Simulation summary

hexagonal TiGeC2 (#186), Ga_Ge defect, substituted fraction x = 1/8 / MS2 (remark: doubtful) / calculated maximum gap around the Fermi energy 1.073 eV
tetragonal RbKBrI (#123), Ba_Rb defect, 25% Ba substitution / PW91 / calculated maximum gap around the Fermi energy 3.676 eV / calculated energy separation between the highest filled and lowest empty states 0.000 eV
monoclinic Na5ReO6 (#12), neutral Va_Na defect (site 2 of 3), 36 atoms/cell / DFT-PBEsol / calculated maximum gap around the Fermi energy 2.159 eV / calculated energy separation between the highest filled and lowest empty states 0.090 eV
orthorhombic Sn2GeSi5 (#38) / DFT-r2SCAN / calculated maximum gap around the Fermi energy 0.282 eV / calculated energy separation between the highest filled and lowest empty states 0.282 eV
triclinic Sb2SeTe2 (#1), neutral Va_Te defect (site 1 of 4), 30 atoms/cell / PBE+D3(BJ) / calculated maximum gap around the Fermi energy 0.313 eV / calculated energy separation between the highest filled and lowest empty states 0.313 eV [experiment: undoped Sb2SeTe2 (alloy, R-3m): band gap = 0.38 eV (4.2 K, infrared transmission)]
monoclinic SnGeSi4N8 (#6) / GFN1-xTB (tight binding) / calculated maximum gap around the Fermi energy 1.585 eV / calculated energy separation between the highest filled and lowest empty states 1.585 eV
monoclinic SnGe3S2Se2 (#6), neutral S_i defect, 32 atoms/cell / DFT (LDA) / calculated maximum gap around the Fermi energy 0.844 eV / calculated energy separation between the highest filled and lowest empty states 0.844 eV
tetragonal SrCu2O2 (#141) / PBEsol0 / calculated maximum gap around the Fermi energy 3.963 eV / calculated energy separation between the highest filled and lowest empty states 3.963 eV [experiment: optical gap = 3.3 eV (tetragonal, direct, approximate)]
ilmenite magnesium metatitanate, P_O defect, 8.33% P substitution / DFT-HSE06 / calculated maximum gap around the Fermi energy 1.817 eV / calculated energy separation between the highest filled and lowest empty states 1.817 eV / total magnetization of the cell 1 μB / largest local magnetic moment (spin contribution) 0.379 μB [experiment: undoped MgTiO3 (geikielite, R-3): band gap = 3.7 eV]
Se (P3121) / PBE+D3(BJ) / calculated maximum gap around the Fermi energy 0.464 eV / calculated energy separation between the highest filled and lowest empty states 0.464 eV [experiment: band gap = 1.81 eV]
rhombohedral ScZnInO4 (#160), neutral Va_Sc defect, 28 atoms/cell / DFT-r2SCAN / calculated maximum gap around the Fermi energy 2.170 eV / calculated energy separation between the highest filled and lowest empty states 0.000 eV
trigonal Sc2InN3 (#164), Cd_Sc defect (site 1 of 2), substituted fraction x = 1/12 / DFT-PBE / calculated maximum gap around the Fermi energy 0.846 eV / calculated energy separation between the highest filled and lowest empty states 0.000 eV
tetragonal hafnium dioxide, (001) biaxial strain, ε∥ = +1% / HSE06@PBE / calculated maximum gap around the Fermi energy 6.317 eV / calculated energy separation between the highest filled and lowest empty states 6.317 eV [experiment: unstrained HfO2 (phase not stated): band gap = 5.9 eV]
trigonal SnSi5C6 (#156) / DFT-HSE06 / calculated maximum gap around the Fermi energy 1.567 eV / calculated energy separation between the highest filled and lowest empty states 1.567 eV
rhombohedral MnHfO3 (#161), In_Mn defect, substituted fraction x = 1/8 / B3LYP / calculated maximum gap around the Fermi energy 2.013 eV / calculated energy separation between the highest filled and lowest empty states 1.340 eV / total magnetization of the cell 4 μB / largest local magnetic moment (spin contribution) 4.053 μB
tetragonal zinc gallium oxide (#141), Mn_Zn defect, substituted fraction x = 1/4 / DFT-PBE / calculated maximum gap around the Fermi energy 0.846 eV / calculated energy separation between the highest filled and lowest empty states 0.563 eV
orthorhombic Ge3Si3N8 (#44), Bi_Ge defect (4-fold site), substituted fraction x = 1/6 / DFT-r2SCAN / calculated maximum gap around the Fermi energy 0.895 eV / calculated energy separation between the highest filled and lowest empty states 0.000 eV
trigonal InGa3Te2Se2 (#156) / PBE0 / calculated maximum gap around the Fermi energy 1.825 eV / calculated energy separation between the highest filled and lowest empty states 1.825 eV
orthorhombic GeSnO4 (#65), vanadium replacing Ge, substituted fraction x = 1/4 / DFT (LDA) (remark: doubtful) / calculated maximum gap around the Fermi energy 0.656 eV
rhombohedral boron subphosphide (#166), Se_P defect, substituted fraction x = 1/4 / PBE0 (remark: doubtful: a missing or small moment may come from starting with too little spin, or none) / calculated maximum gap around the Fermi energy 2.108 eV / calculated energy separation between the highest filled and lowest empty states 0.000 eV / total magnetization of the cell 0.000 μB / largest local magnetic moment (spin contribution) 0.000 μB [experiment: undoped B6P (R-3m): band gap = 3.3 eV (300 K, indirect)]
trigonal CdZn2Te3 (#156) / vdW-DF-C09 / calculated maximum gap around the Fermi energy 0.834 eV / calculated energy separation between the highest filled and lowest empty states 0.834 eV
Sr4Te3S (Pm-3m), K substituting for Sr (next to 6 Te), 1 in 16 / DFT-PBEsol / calculated maximum gap around the Fermi energy 1.785 eV / calculated energy separation between the highest filled and lowest empty states 0.000 eV
M'-YTaO4 (P2/c), neutral Y vacancy, 24-atom cell / HSE06@PBE / calculated maximum gap around the Fermi energy 3.387 eV / calculated energy separation between the highest filled and lowest empty states 0.954 eV / largest local magnetic moment (spin contribution) 0.311 μB [experiment: YTaO4 (P2/c): optical gap = 5.1 eV (at an unstated temperature, from absorption and luminescence, on a powder)]
monoclinic tungsten sulfide selenide (#12) / DFT (LDA) / calculated maximum gap around the Fermi energy 0.850 eV / calculated energy separation between the highest filled and lowest empty states 0.850 eV [experiment: WSeS (P3m1): optical gap = 1.89 eV (film, 1 layer, 4 K, reflectance contrast and photoluminescence)]
monoclinic CdMg3F8 (#12), O_F defect (site 3 of 3), 6.25% O substitution / HSE06@PBE (remark: doubtful) / calculated maximum gap around the Fermi energy 3.757 eV
tetragonal GeSi5N8 (#82), Ga_Si defect (site 1 of 2), substituted fraction x = 1/10 / mBJ / calculated maximum gap around the Fermi energy 4.453 eV / calculated energy separation between the highest filled and lowest empty states 0.000 eV
monoclinic Cd4ZnS3Se2 (#8), P_S defect (site 1 of 3), substituted fraction x = 1/9 / DFT-HSE06 / calculated maximum gap around the Fermi energy 1.445 eV / calculated energy separation between the highest filled and lowest empty states 0.000 eV
Li4H3ZnN3 (Imm2), C substituting for N (site 1 of 2), 16.7% C / DFT-PBE (remark: doubtful) / calculated maximum gap around the Fermi energy 1.758 eV
hexagonal bismuth telluride chloride (#186), Se_Cl defect, substituted fraction x = 1/8 / PBE0 / calculated maximum gap around the Fermi energy 1.280 eV / calculated energy separation between the highest filled and lowest empty states 0.738 eV / total magnetization of the cell 0.998 μB / largest local magnetic moment (spin contribution) 0.240 μB [experiment: BiTeCl (P63mc): band gap = 0.77 eV (an absorption edge that doping may raise slightly, at 5 K, by infrared transmission, on thin flakes)]
rutile stannic oxide (#136), neutral O_i defect, 24 atoms/cell / GLLB-SC / calculated maximum gap around the Fermi energy 2.705 eV / calculated energy separation between the highest filled and lowest empty states 2.705 eV [experiment: undoped SnO2 (P42/mnm): band gap = 3.6 eV (300 K, optical)]
monoclinic zinc tin trioxide (#12) / DFT-HSE06 / calculated maximum gap around the Fermi energy 3.169 eV / calculated energy separation between the highest filled and lowest empty states 3.169 eV [experiment: ZnSnO3 (phase not stated): band gap = 3.5 eV (1e+20 carriers per cm³)]
trigonal InGa4AlP6 (#156), neutral In_Ga defect (site 2 of 4), 36 atoms/cell / PBE0@PBE / calculated maximum gap around the Fermi energy 2.399 eV / calculated energy separation between the highest filled and lowest empty states 2.399 eV